[PBEsol] HgSiS [Pmn21] (remark: without LO-TO splitting): highest Γ-point phonon frequency = 370 cm⁻¹
[PET-MAD-S 1.6 (machine-learned potential)] Cu2MgBaP2 [P-3m1] (remark: without LO-TO splitting): highest Γ-point phonon frequency = 269 cm⁻¹
[PBEsol] Rh2ZnGe [P4/mmm] (remark: without LO-TO splitting): highest Γ-point phonon frequency = 235 cm⁻¹
[r2SCAN] Bi2Mg2Sr [I4/mmm], (001) biaxial strain, ε = +2% (remark: without LO-TO splitting): highest Γ-point phonon frequency = 242 cm⁻¹
[r2SCAN] CuPO2 [I-42d], lattice parameters set to CuBO2 values (remark: without LO-TO splitting): highest Γ-point phonon frequency = 651 cm⁻¹
[r2SCAN] InNiBi [F-43m] (remark: without LO-TO splitting): highest Γ-point phonon frequency = 141 cm⁻¹
[GFN1-xTB (tight binding)] Ga5As4Sb [I-4m2], on the lattice of In5As4Sb (remark: without LO-TO splitting): highest Γ-point phonon frequency = 192 cm⁻¹
[PET-OMat-S (machine-learned potential)] LaPtGe3 [I4mm] (remark: without LO-TO splitting): highest Γ-point phonon frequency = 226 cm⁻¹
[r2SCAN] AlGa6ScN8 [P-42m] (remark: without LO-TO splitting): highest Γ-point phonon frequency = 757 cm⁻¹
[HSE06] CsSeO4 [P-1] (remark: without LO-TO splitting): highest Γ-point phonon frequency = 984 cm⁻¹
[r²SCAN+D3(BJ)-ATM] Ba4Po3S [Pm-3m] (remark: without LO-TO splitting): highest Γ-point phonon frequency = 112 cm⁻¹
[PBEsol] ZrRuTe [F-43m], +2.4% uniaxial strain along [111] (remark: without LO-TO splitting): highest Γ-point phonon frequency = 214 cm⁻¹
[PET-OMAD-S (machine-learned potential)] AuNaSe2 [C2/m] (remark: without LO-TO splitting): highest Γ-point phonon frequency = 217 cm⁻¹ [observed: AuNaSe2 (P21/c): highest zone-centre phonon 236 cm⁻¹ (powder, far-IR absorption)]
[MACE-MPA-0 (machine-learned potential)] Ta2NbGe2Si4 [C222] (remark: without LO-TO splitting): highest Γ-point phonon frequency = 363 cm⁻¹
[PBEsol] Z-phase TaCrN [P4/nmm], +1.5% biaxial strain in the (001) plane (remark: without LO-TO splitting): highest Γ-point phonon frequency = 599 cm⁻¹
[PET-MAD-S 1.6 (machine-learned potential)] B4PAsSb2 [Pmm2], under 2 GPa pressure (remark: without LO-TO splitting): highest Γ-point phonon frequency = 746 cm⁻¹
[GAM] C15 Cr2Ta (remark: without LO-TO splitting): highest Γ-point phonon frequency = 436 cm⁻¹
[GFN1-xTB (tight binding)] ordered Sn0.25Si0.75 [P3m1] (remark: without LO-TO splitting): highest Γ-point phonon frequency = 495 cm⁻¹
[rev-vdW-DF2] SnPdSe4 [C2/m] (remark: without LO-TO splitting): highest Γ-point phonon frequency = 238 cm⁻¹
[r2SCAN] AlGa3PN3 [Pm] (remark: without LO-TO splitting): highest Γ-point phonon frequency = 641 cm⁻¹
[PBEsol] CaAu2O4 [I41/a] (remark: without LO-TO splitting): highest Γ-point phonon frequency = 623 cm⁻¹
[r2SCAN] YScInN3 [P3m1], -2.25% biaxial strain in the (10-10) plane (remark: without LO-TO splitting): highest Γ-point phonon frequency = 627 cm⁻¹
[PBEsol] PtLaAg [P4/nmm] (remark: without LO-TO splitting): highest Γ-point phonon frequency = 138 cm⁻¹
[PBEsol] InHg2CuTeS3 [P1] (remark: without LO-TO splitting): highest Γ-point phonon frequency = 300 cm⁻¹
[SevenNet-0 (machine-learned potential)] Ir2NbCd [P4/mmm] (remark: without LO-TO splitting): highest Γ-point phonon frequency = 194 cm⁻¹
[r2SCAN] ZnFeRuY2 [Imm2] (remark: without LO-TO splitting): highest Γ-point phonon frequency = 213 cm⁻¹
[PBEsol] W2Rh2CuAl3 [P4mm] (remark: without LO-TO splitting): highest Γ-point phonon frequency = 358 cm⁻¹
[r2SCAN] Ta2MgS6 [C2/m] (remark: without LO-TO splitting): highest Γ-point phonon frequency = 493 cm⁻¹
[PET-OMAD-S (machine-learned potential)] Al5GaAs6 [C222] (remark: without LO-TO splitting): highest Γ-point phonon frequency = 377 cm⁻¹
[PET-OMat-S (machine-learned potential)] LuSi2NbO8 [I-4m2] (remark: without LO-TO splitting): highest Γ-point phonon frequency = 1019 cm⁻¹
[r2SCAN] AgIn2AsTe2 [I-4m2] (remark: without LO-TO splitting): highest Γ-point phonon frequency = 204 cm⁻¹
[PET-OMat-S (machine-learned potential)] AgPt8 [I4/mmm] (remark: without LO-TO splitting): highest Γ-point phonon frequency = 179 cm⁻¹